First-principles data

Task: estimate the HSE06+D3(BJ) result for InGaSSe in Cm (-2.25% biaxial strain in the (001) plane, other dimensions held).
Answer: calculated lowest direct band-gap energy E_dir 2.586 eV

Task: estimate the r2SCAN meta-GGA result for orthorhombic HfW2N in Cmmm.
Answer: atomic volume 14.6 Å³ per atom

Q: What does PET-OMAD-S (machine-learned potential) give for orthorhombic Ta3AlC in Cmcm (at the lattice parameters of Ta3GaC) (remark: without LO-TO splitting)?
A: The top zone-centre optical mode is 714 cm^-1.

Q: What does DFT (PBEsol) give for tetragonal Ca2MgNSb in P4/mmm?
A: The G_VRH is 55.79 GPa, the modulus of elasticity (Hill average) is 131.2 GPa, the single-crystal elastic constant C11 is 140.2 GPa, the single-crystal elastic constant C12 is 17.00 GPa, the single-crystal elastic constant C13 is 39.36 GPa and the single-crystal elastic constant C33 is 136.3 GPa.

Q: What does MACE-MPA-0 (machine-learned potential) give for rhombohedral InGa2BSb4 in R3m?
A: The atomic volume is 28.3 Å³ per atom.

Q: What does r2SCAN meta-GGA give for orthorhombic Rh2AgZn3 in Cmmm (remark: without LO-TO splitting)?
A: The top zone-centre optical mode is 228 cm^-1.

Q: What does HSE06+BSE give for monoclinic KNa2H3F6 in C2/m?
A: The E_b^exc of the direct-exciton ground state is 2.301 eV, the lowest bright exciton energy is 6.963 eV and the RI at 589 nm (incl. excitons) is 1.370.

Q: What does PBEsol+SOC give for LaNiCu2 in R3m?
A: The density of states N(E) averaged over approximately E_F ± 0.2 eV is 0.575 states/eV per atom and the average band velocity magnitude at E_F is 3.435 10⁵ m/s.

Task: estimate the DFT (PBEsol) result for GeB in Iba2 (on the lattice of GeC).
Answer: calculated band-gap energy 0.00 eV

Task: estimate the HSE06 hybrid DFT result for hexagonal CsNaTe in P-6m2.
Answer: ΔE_f -1.07 eV/atom

Q: What does rMS-RPBEl give for cubic Ba3Ca in Fm-3m?
A: The atomic volume is 61.9 Å³ per atom.

Task: estimate the optB88-vdW result for Zr2ZnN in Cmcm (remark: doubtful: it includes the strain energy of another functional's geometry).
Answer: ΔE_f -1.15 eV/atom

Q: What does r2SCAN meta-GGA give for orthorhombic Pt2B in Pnnm?
A: The ΔE_f is -0.29 eV/atom.

Q: What does r²SCAN+D3(BJ)-ATM give for orthorhombic InAl3PAs3 in Pmm2 (uniaxial [010] strain of -1%)?
A: The calculated band-gap energy is 1.52 eV.

Q: What does GW (G₀W₀@r²SCAN) give for MgZnCdSnSe4 in I-4?
A: The calculated band-gap energy is 1.91 eV.

Q: What does r²SCAN+SOC give for hexagonal BaAgSn in P63/mmc?
A: The density of states N(E) averaged over approximately E_F ± 0.2 eV is 1.006 states/eV per atom, the G_VRH is 14.08 GPa, the modulus of elasticity (Hill average) is 37.73 GPa, the single-crystal elastic constant C11 is 68.38 GPa, the single-crystal elastic constant C12 is 45.98 GPa and the single-crystal elastic constant C13 is 25.27 GPa.

Q: What does DFT (PBEsol) give for monoclinic BaCaNi in P21/m (uniaxial [100] strain of -2%)?
A: The energy relative to the unstrained structure is 0.832 meV atom⁻¹ and the tension-positive uniaxial stress is -0.409 GPa.

Q: What does PET-OMAD-S (machine-learned potential) give for tetragonal Hf2RhAu in P4/mmm (remark: doubtful: it relaxed to a cell whose proportions differ from the given one's by over 8%)?
A: The lowest optical phonon frequency at Γ (imaginary shown as negative) is 72.90 cm^-1.

Q: What does HSE06 hybrid DFT give for In4S2Te3Se in P1?
A: The calculated band-gap energy is 1.85 eV.

Q: What does r2SCAN meta-GGA give for cubic TaIrSi in F-43m?
A: The lowest optical phonon frequency at Γ (imaginary shown as negative) is 201.2 cm^-1, the average κ_L at 300 K is 50.56 W/(m K) and the lattice thermal conductivity (κ_xx + κ_yy + κ_zz)/3 at 300 K with one isotope per element is 51.09 W/(m K).

Q: What does r2SCAN meta-GGA give for tetragonal Cu3Te2 in P4mm?
A: The atomic volume is 19.6 Å³ per atom.

Task: estimate the DFT-LDA result for trigonal GaPbIO6 in P312 (remark: doubtful: it includes the strain energy of another functional's geometry).
Answer: ΔE_f -1.39 eV/atom

Q: What does DFT (PBEsol) give for tetragonal RbClF in I4/mmm?
A: The effective mass of electrons is 1.46 m_e.

Q: What does HSE06 hybrid DFT give for tetragonal Sc3AgAl2 in P4/mmm (at the lattice parameters of Sc3CuAl2)?
A: The lowest optical phonon frequency at Γ (imaginary shown as negative) is 97.02 cm^-1.

Q: What does SCAN0 give for rhombohedral HgZn5S4Te2 in R3?
A: The calculated band-gap energy is 2.32 eV.

Task: estimate the r2SCAN meta-GGA result for monoclinic BiSbV2O8 in P2.
Answer: atomic volume 16.1 Å³ per atom

Q: What does r2SCAN meta-GGA give for cubic Cs2NaRhF6 in Fm-3m (biaxial ε_∥ = +4.5%, (001) plane)?
A: The calculated lowest direct band-gap energy E_dir is 2.478 eV.

Task: estimate the SevenNet-0 (machine-learned potential) result for tetragonal RbCsTe in P4/nmm.
Answer: G_VRH 3.72 GPa, modulus of elasticity (Hill average) 9.21 GPa, single-crystal elastic constant C11 9.35 GPa, single-crystal elastic constant C12 7.09 GPa, single-crystal elastic constant C13 1.36 GPa and single-crystal elastic constant C33 14.49 GPa

Q: What does HSE06 hybrid DFT give for MoPt4 in I4/m?
A: The atomic volume is 15.0 Å³ per atom.

Q: What does PET-OMat-S (machine-learned potential) give for trigonal B3P2Sb in P3m1?
A: The atomic volume is 13.9 Å³ per atom.

Experimentally, K2Te (Fm-3m) has a volume of 45.15 Å³/atom (diffraction).
Q: What does r2SCAN meta-GGA give for antifluorite dipotassium telluride?
A: The atomic volume is 45.7 Å³ per atom.

Task: estimate the OFR2 result for orthorhombic TiMo3 in Immm.
Answer: density of states N(E) averaged over approximately E_F ± 0.2 eV 0.649 states/eV per atom and average band velocity magnitude at E_F 5.015 10⁵ m/s